| compound | space group | system | theory | calculated Eg [eV] | measured |
|---|---|---|---|---|---|
| MgTi₂C(11-20) slab | R3m, #160 | film 6.1 angstroms in thickness | HSE06 | 0.00 | - |
| ordered ScRh₂In₀.₅Al₀.₅ | P4/mmm, #123 | - | HISS | 0.00 | - |
| Sc₃Ru₂Cu | P4/mmm, #123 | - | LDA | 0.00 | - |
| D019 Ni₃In(10-10) slab | - | film 13.7 angstroms in thickness | HSE06 | 0.00 | bulk Ni3In (P63/mmc): band gap = 0 eV (a metal, no gap) |
| TiNb2N3 | P-6m2 | - | r²SCAN | 0.00 | - |
| Na5CuAs2 | C2/m | - | HSE06 | 1.04 | - |
| Fr₂Tl₃I₅(010) slab | C2/m, #12 | film 5.1 angstroms in thickness | HSE06 | 3.95 | - |
| Sc8C2N2Se3S | C2/m | - | r²SCAN | 0.00 | - |
| Be4Sn4P4Bi3Sb | P1 | - | HSE12 | 0.64 | - |
| Ag2PdF4 | - | (010) film, about 9 Å thick (on the ordered crystal's own axes), with H for the outermost F | HSE06 | 2.22 | - |
| MgInBi | Pnma, #62 | - | HSE06 | 0.00 | - |
| ZnAlAsS(11-20) slab | R3m, #160 | film 7.8 angstroms in thickness | HISS | 3.10 | - |
| Sr2AlGeP | P21/m | - | HSE06 | 0.73 | - |
| Zr3TiVAg | I4/mmm | - | PBEsol+DMFT | 0.00 | - |
| ordered GeS₀.₃₇₅Se₀.₃₇₅Te₀.₂₅ | Cm, #8 | 2D slab, layer number N = 1 | HSE06 | 1.57 | - |
| BaSnGe | P2/c | - | HSE06 | 0.00 | - |
| Ni₇Cu₂(10-10) slab | P-62m, #189 | film 5.9 angstroms in thickness | r²SCAN | 0.00 | - |
| ordered Si₀.₂₅Ge₀.₇₅C | Amm2, #38 | - | HSE06 | 2.98 | - |
| CdHg2Te3 | I-4m2 | - | HISS | 0.66 | - |
| Fe₅Si | Cmmm, #65 | - | HSEsol | 0.00 | - |
| AcLaS₄ | - | (010)-oriented film, about 8 Å thick, orientation given in the ordered crystal's axes, with lutetium in place of the outermost actinium | HSE06 | 2.13 | - |
| ScZr₄N₅ | - | (110)-oriented film, approx. thickness: 10 Å, orientation: {210} (parent cubic basis), substitution: P for outermost N | rev-vdW-DF2 | 0.00 | - |
| ScGaAlP3 | C222 | - | r²SCAN+rVV10 | 1.72 | - |
| Ir₅Pt(110) slab | P4/mmm, #123 | film 5.8 angstroms in thickness | HSE06 | 0.00 | - |
| BaNiRuGe2 | I-4m2 | (100) surface, 6.1 Å film | HSE06 | 0.00 | - |
| CoCrS₂Br₂ | P2₁/m, #11 | - | HSE03 | 1.23 | - |
| CaWO4 | I41/a | (101) surface, 9.5 Å film | vdW-DF-C09 | 4.42 | - |
| RuPd3Si4 | Pm | - | HSE06 | 0.00 | - |
| Ta₂SnO₆ | C2/c, #15 | - | PBEsol | 2.17 | - |
| BaZn₂Si₂(100) slab | I4/mmm, #139 | film 8.9 angstroms in thickness | r²SCAN+SOC | 0.00 | - |
| La₂NiZnO₆(11-20) slab | R-3, #148 | film 11.0 angstroms in thickness | HSE06 | 1.83 | - |
| Cu₄Al | - | (110)-oriented film, approx. thickness: 12 Å, orientation: {210} (parent cubic basis), substitution: Ni for outermost Cu | HSE06 | 0.00 | - |